{"compound": "3C-GeC", "method": "HSE", "calculated minimum direct energy gap [eV]": 4.59, "calculated density [g/cm^3]": 5.93, "energy above the convex hull of competing phases [meV/atom]": 385}
{"compound": "Ga3AlTeSe3", "space_group": "P3m1", "method": "r²SCAN+D4", "calculated minimum direct energy gap [eV]": 1.47}
{"compound": "Ti3TaFe2NiIrAs4", "space_group": "Cm", "method": "HSE", "calculated minimum direct energy gap [eV]": 1.53}
{"compound": "Lu2WO6", "space_group": "P2/c", "method": "HSE", "calculated minimum direct energy gap [eV]": 4.75}
{"compound": "SnMoO4", "space_group": "C2/c", "method": "r²SCAN+U", "calculated minimum direct energy gap [eV]": 2.25}
{"compound": "ZnSe2O5", "space_group": "C2/c", "method": "HSE", "calculated minimum direct energy gap [eV]": 4.63, "bandgap calculated with spin–orbit coupling (SOC) [eV]": 4.52}
{"compound": "Si7P8", "space_group": "P21/m", "method": "HSE", "calculated minimum direct energy gap [eV]": 1.77, "calculated density [g/cm^3]": 1.98, "energy above the convex hull of competing phases [meV/atom]": 23}
{"compound": "CuNO3", "space_group": "Pnma", "method": "HSE06+D3", "calculated minimum direct energy gap [eV]": 2.60, "calculated density [g/cm^3]": 3.39}
{"compound": "VCr3Si", "space_group": "R3m", "method": "HSE", "calculated minimum direct energy gap [eV]": 1.04}
{"compound": "SrZnBiH", "space_group": "P4/nmm", "method": "HSE", "calculated minimum direct energy gap [eV]": 0.28, "calculated density [g/cm^3]": 6.69, "energy above the convex hull of competing phases [meV/atom]": 62}
{"compound": "rhombohedral LiNbO3", "space_group": "R3c", "method": "r²SCAN", "calculated minimum direct energy gap [eV]": 4.07, "measured": "smallest direct gap = 4.3 eV (single crystal, 298 K, direct transition)"}
{"compound": "Na4Pd2TeSe2S", "space_group": "Cm", "method": "HSE", "calculated minimum direct energy gap [eV]": 2.06}
{"compound": "HfN2", "space_group": "Pa-3", "method": "HSE", "calculated minimum direct energy gap [eV]": 3.29}
{"compound": "Dy3O4F", "space_group": "R-3m", "method": "HSE", "remark": "4f levels left out", "calculated minimum direct energy gap [eV]": 6.24}
{"compound": "Mg2CdGa2Sb2Se3", "space_group": "Imm2", "method": "r²SCAN", "calculated minimum direct energy gap [eV]": 0.90}
{"compound": "RbTiO(NO3)3", "space_group": "P21", "method": "HSE", "calculated minimum direct energy gap [eV]": 4.45, "bandgap calculated with spin–orbit coupling (SOC) [eV]": 4.45}
{"compound": "BaCdPbP2", "space_group": "R-3m", "method": "HSE", "calculated minimum direct energy gap [eV]": 0.48}
{"compound": "wurtzite BAs", "space_group": "P63mc", "method": "HSE", "calculated minimum direct energy gap [eV]": 2.98, "bandgap calculated with spin–orbit coupling (SOC) [eV]": 1.70, "measured": "BAs (zinc blende, F-43m): smallest direct gap = 4.12 eV (300 K, spectroscopic ellipsometry); BAs (zincblende, F-43m): band gap = 1.82 eV"}
{"compound": "Hf3Ni3Sb4", "space_group": "I-43d", "method": "HSEsol", "calculated minimum direct energy gap [eV]": 1.02, "calculated density [g/cm^3]": 11.13, "energy above the convex hull of competing phases [meV/atom]": -8}
{"compound": "AgHgZnInSeS3", "space_group": "P1", "method": "r²SCAN", "calculated minimum direct energy gap [eV]": 0.68}
{"compound": "Cd2Sn2SbP3", "space_group": "C2", "method": "HSE", "calculated minimum direct energy gap [eV]": 0.80}
{"compound": "alpha-SrGeO3", "method": "HSE", "calculated minimum direct energy gap [eV]": 5.34, "measured": "SrGeO3 (cubic perovskite, Pm-3m): smallest direct gap = 3.5 eV"}
{"compound": "SrCdSn2O6", "space_group": "R-3", "method": "HSE", "calculated minimum direct energy gap [eV]": 3.55, "calculated density [g/cm^3]": 6.42}
{"compound": "Si2P2O", "space_group": "P-3m1", "method": "HSE", "calculated minimum direct energy gap [eV]": 3.11}